Calculated properties

Formula & Symmetry & experiment & Functional & Average volume per atom [Å³ per atom] \\
\hline
GdCu2Br5 & I4/m, tetragonal & - & r²SCAN+rVV10 & 27.1 \\
tetragonal OsFeO$_4$ & P$\bar{4}$2$_1$m & - & r²SCAN+U & 10.7 \\
orthorhombic Al$_{15}$Ta$_2$Ti$_3$ & Fmmm & - & GGA-PBE & 15.9 \\
LaPt2O4 & I41/a & - & GGA-PBEsol & 12.9 \\
A15 niobium-germanium & - & volume 17.25 Å³/atom (diffraction) & GGA-PBE & 17.2 \\
hexagonal HfSc$_2$O$_4$S & P6$_3$/mmc & - & GGA-PBE & 12.8 \\
triclinic Hg$_3$TeI$_4$ & P1 & - & HSE & 42.8 \\
monoclinic MnAg$_2$O$_3$ & C2/m & - & GGA-PBE & 12.9 \\
rhombohedral Zn$_2$Mg$_2$KP$_3$ & R$\bar{3}$m & - & LAK & 21.8 \\
cubic Ti$_4$GaS$_8$ & F$\bar{4}$3m & - & GGA-PBE & 19.4 \\
ClF3 & C2/m & ClF3 (P21/c): volume 16.09 Å³/atom (diffraction) & r²SCAN+rVV10 & 14.0 \\
rhombohedral Ni$_9$O$_8$F$_2$ & R$\bar{3}$m & - & r²SCAN+U & 9.6 \\
CaRu4B4 & P42/n & - & r²SCAN & 12.3 \\
NaFeO2 & R3 & NaFeO2 (Pna21): volume 13.60 Å³/atom (diffraction) & r²SCAN+U & 16.0 \\
rhombohedral Er$_2$Ba$_3$O$_6$ & R$\bar{3}$c & - & HSE & 17.5 \\
Ir2ZrGa & P63/mmc & - & GGA-PBE & 17.1 \\